{"compound": "tetragonal LaVO4", "space_group": "I41/amd", "system": "at 4.5 GPa", "method": "r²SCAN", "calculated lowest direct bandgap [eV]": 3.514}
{"compound": "trigonal Ge₃Si₂C", "space_group": "P3m1", "system": "under biaxial strain of -1% in the (10-10) plane", "method": "PBEsol", "lowest optical phonon frequency at Γ (imaginary shown as negative) [cm^-1]": 65.79}
{"compound": "orthorhombic In₄LaCa", "space_group": "Imm2", "system": "-3% uniaxial deformation along [100], cell otherwise fixed", "method": "PBEsol", "lowest optical phonon frequency at Γ (imaginary shown as negative) [cm^-1]": 36.77}
{"compound": "trigonal Ga₅InAs₆", "space_group": "P31m", "system": "-1.5% uniaxial deformation along [11-20]", "method": "DD-RSH-CAM", "calculated electronic band gap [eV]": 1.05}
{"compound": "cubic Ru₃W", "space_group": "Pm-3m", "method": "HSE03", "electronic density of states near the Fermi level (within about 0.2 eV) [states/eV per atom]": 0.747, "average vF [10⁵ m/s]": 5.632}
{"compound": "HfTiSi4", "space_group": "C2/m", "method": "PBEsol", "enthalpy of formation [eV/atom]": -0.45}
{"compound": "hexagonal Zn₂Ni₃Y", "space_group": "P6/mmm", "method": "MACE-MPA-0 (machine-learned potential)", "lowest optical phonon frequency at Γ (imaginary shown as negative) [cm^-1]": -26.04}
{"compound": "orthorhombic Zr₃Hf", "space_group": "Pmm2", "method": "SOGGA", "electronic density of states near the Fermi level (within about 0.2 eV) [states/eV per atom]": 1.019}
{"compound": "Cr2Ta2C3", "space_group": "C2/m", "system": "+3% biaxial strain in the (010) plane", "method": "r²SCAN", "electronic density of states near the Fermi level (within about 0.2 eV) [states/eV per atom]": 0.462, "strain-induced change in total energy [meV/atom]": 32.96, "direction-averaged in-plane stress σip (positive for tension) [GPa]": 15.45}
{"compound": "orthorhombic Sc₄As₃Se", "space_group": "Cmmm", "method": "LDA", "cell volume per atom [Å3/atom]": 19.2}
{"compound": "alpha-cristobalite germanium dioxide", "system": "under biaxial strain of -1% in the (100) plane", "method": "PBEsol", "remark": "without LO-TO splitting", "highest-frequency Γ mode without LO–TO splitting [cm^-1]": 909, "observed": "unstrained GeO2 (rutile, P42/mnm): highest zone-centre phonon = 870 cm⁻¹ (single crystal, nonpolarized backscattering Raman)"}
{"compound": "cubic PtPdSi", "space_group": "F-43m", "method": "vdW-DF3-opt2", "lowest optical phonon frequency at Γ (imaginary shown as negative) [cm^-1]": 176.1}